Computed values

crystal, symmetry, case, method, remark, result, measured
Tl3BO3, P63/m, "Ga substituting for B, 1 in 4", r²SCAN, -, lattice constant a 9.556 Å; lattice constant c 3.693 Å; mean distance from the doped site to its 3 nearest neighbours 1.784 Å; change in volume per atom 4.049 %, -
Al2GaP3, #157, -, r²SCAN+D3(BJ)-ATM, -, volume 20.3 Å³ per atom, -
Mg2SiO4, #70, "(010)-oriented surface, 4.7 Å slab", HSE, -, calculated band gap 5.23 eV, "bulk Mg2SiO4 (forsterite, Pnma): band gap 8.7 eV (300 K, normal-incidence specular reflectance)"
Ba2NiO4, I4/mmm, "K substituting for Ba, 10% K", r²SCAN, -, density of states within about 0.4 eV of the Fermi level 0.728 states/eV per atom; spin polarisation near the Fermi level -36.86 %; net spin moment of the cell 4.902 μB; largest spin moment on one atom 0.725 μB, -
NiPt3La3, #44, "(100)-oriented surface, 10.1 Å slab", HSE, -, density of states within about 0.2 eV of the Fermi level 0.449 states/eV per atom, -
Ni2SiO4, Fd-3m, -, optB86b-vdW, -, largest spin moment on one atom 1.559 μB, "Ni2SiO4 (Pnma): ordered moment 2.08 μB (for Ni, the larger of two sites' moments, at 2 K, by neutron diffraction, on a powder)"
MoWSe4, #187, "substitutional Ga impurity at the W site (Ga(W)), 1-in-4 replacement", r²SCAN, -, calculated widest gap near the Fermi level 0.597 eV; calculated gap between filled and empty levels 0.000 eV, "Mo0.5W0.5Se2 (monolayer, P63/mmc): optical gap 1.57 eV (monolayer, 300 K, photoluminescence)"
Sn3SeTe2, #164, -, r²SCAN, -, lattice constant a 4.427 Å; lattice constant c 10.80 Å; density 6.254 g/cm³; mean distance to the nearest neighbour 3.105 Å; shortest distance between two atoms 3.039 Å, -
SnGa2Au5La, #123, "substitutional Cu impurity at the Ga site (Cu(Ga)), 1-in-8 replacement", r²SCAN, -, substitution energy 0.70 eV, -
La2AgCu4Ge3, P-4m2, -, GGA-PBEsol, -, density of states within about 0.4 eV of the Fermi level 0.431 states/eV per atom, -
CuPdZrMg, #216, "(110)-oriented surface, 11.3 Å slab", LDA, -, calculated band gap 0.00 eV, -
MoTi4N4, #87, "(101)-oriented surface, 10.7 Å slab", r²SCAN+SOC, doubtful: it includes the strain energy of another functional's geometry, surface energy 2.68 J/m², -
Cu2Pt3W, #123, -, MS-PBEl, doubtful: it includes the strain energy of another functional's geometry, formation energy -0.24 eV per atom, -
Al4GaSc3N8, #8, "substitutional Sr impurity at the Sc site (Sr(Sc)) (site 1 of 3), 1-in-6 replacement", r²SCAN, -, net spin moment of the cell 1 μB; largest spin moment on one atom 0.436 μB, -
RuNdAsO, #129, -, PBEsol+SOC, -, net magnetic moment 0.75 μB per atom, -
PdSrSb, #194, -, PET-OMat-S (machine-learned potential), -, volume 27.9 Å³ per atom, -
In2ZnMg5, #12, "neutral missing Zn atom (V(Zn)), 32-atom cell, chemical potentials of the pure elements", GGA-PBEsol, -, formation energy 0.91 eV, -
anti-K2NiF4-type K4OBr2, -, -, WC, -, volume 30.9 Å³ per atom, volume 31.25 Å³/atom (diffraction)
Co, #225, -, LDA, -, net magnetic moment 1.59 μB per atom, saturation moment per atom 1.7 μB (close-packed cubic)
Ti3InN, R-3m, "Bi substituting for Ti, 1 in 21", r²SCAN, -, substitution energy 4.01 eV, -
HfFePdAl, I-4m2, "neutral Pd-on-Hf antisite, 32-atom cell", MS0, -, density of states within about 0.4 eV of the Fermi level 0.414 states/eV per atom; net spin moment of the cell 0.000 μB; largest spin moment on one atom 2.187 μB, -
TiPdCuIn, F-43m, "neutral Ti-on-Pd antisite, 32-atom cell", r²SCAN+SOC, -, density of states within about 0.4 eV of the Fermi level 0.659 states/eV per atom, -
SrSiO3, #33, -, MACE-MPA-0 (machine-learned potential), -, lowest optical phonon at the zone centre (negative if imaginary) 17.33 cm⁻¹, -
CaBe2Ge2-type Ir2YSi2, -, "neutral Y antisite on the Ir site (Y(Ir)) (5-fold site), 30-atom cell, chemical potentials of the pure elements", PET-OMat-S (machine-learned potential), -, formation energy 3.47 eV, -
Ni3PdN, #8, "neutral missing Ni atom (V(Ni)) (site 2 of 4), 30 atoms per supercell", GGA-PBEsol, "doubtful: the average over energy may be far from the value at the Fermi level itself, and can even change the other way", density of states within about 0.4 eV of the Fermi level 1.033 states/eV per atom, -
ThOI2, #160, "2D sheet, 1 monolayer", HSE06+D3(BJ), -, electron affinity 3.87 eV, -
HfZrCTe, P63mc, "neutral Te vacancy, 32-atom cell", optB88-vdW, -, density of states within about 0.4 eV of the Fermi level 0.335 states/eV per atom, -
Pb2SSe, #141, "(110)-oriented surface, 4.2 Å slab", optB88-vdW, -, electron affinity 3.21 eV, -
ZnBeS2, #8, -, GGA-PBEsol, -, hole mass (harmonic mean over directions) 0.464 m_e; shear modulus (Hill average) 44.93 GPa; Young's modulus (Hill average) 114.8 GPa; Poisson's ratio (Hill average) 0.278; longitudinal speed of sound in a polycrystal 6.507 km/s; transverse speed of sound in a polycrystal 3.611 km/s, -
Pt5Mo, -, "slab model of the (010) surface, approximately 12 Å thick", GGA-PBEsol, -, work function 5.32 eV, -
TiSiSb, -, "slab model of the (100) surface, thickness t ≈ 9 Å (ordered-cell indices), V substitution at the outermost Ti sites", r²SCAN, -, net magnetic moment 0.24 μB per atom, -
A15 W3Si, -, -, HSE12+SOC, -, density of states within about 0.4 eV of the Fermi level 0.344 states/eV per atom, -